Computed values

fcc CrH2 was studied in r2SCAN (remark: not the ground state), where its average DOS within approximately ±0.2 eV of the Fermi level equals 0.290 states/eV per atom, its mean Fermi speed equals 4.566 10⁵ m/s, its degree of spin polarisation around EF equals 26.44 % and its largest on-site spin moment equals 2.551 Bohr magnetons.

Within RPBE, intermetallic RuNiCuAl (P4mm) (uniaxial strain ∥ [001]: -1%) is found to have an average DOS within approximately ±0.2 eV of the Fermi level of 1.076 states/eV per atom, a mean Fermi speed of 2.452 10⁵ m/s, a strain energy per atom of 0.373 meV atom⁻¹ and an axial stress under uniaxial loading (tensile positive) of -0.960 GPa.

intermetallic IrCoAl2 (P4/mmm) (lattice fixed to that of IrRhAl2) was studied in PBE, where its average DOS within approximately ±0.2 eV of the Fermi level equals 0.340 states/eV per atom, its mean Fermi speed equals 3.940 10⁵ m/s, its degree of spin polarisation around EF equals 35.42 % and its largest on-site spin moment equals 0.375 Bohr magnetons.

Within BLYP, silver fluoride (AgF) (Fm-3m) (lattice fixed to that of NaF) (remark: doubtful) is found to have an average DOS within approximately ±0.2 eV of the Fermi level of 0.182 states/eV per atom.

Within PBE, KLaTiNbO6 (F-43m) (uniaxial strain ∥ [111]: +0.8%) is found to have an average DOS within approximately ±0.2 eV of the Fermi level of 0.199 states/eV per atom.

HfReS2Te2 (P3m1) was studied in LDA, where its average DOS within approximately ±0.2 eV of the Fermi level equals 0.774 states/eV per atom.

Within PBE, intermetallic PdCo (R-3m) is found to have an average DOS within approximately ±0.2 eV of the Fermi level of 1.164 states/eV per atom, a mean Fermi speed of 3.390 10⁵ m/s, a degree of spin polarisation around EF of -75.60 % and a largest on-site spin moment of 1.924 Bohr magnetons. Experimentally, PdCo (alloy, Fm-3m) has an ordered moment of 2 μB (for Co, neutron diffuse scattering).

Within PBEsol, NbOTe (Pmn21) is found to have an average DOS within approximately ±0.2 eV of the Fermi level of 0.627 states/eV per atom.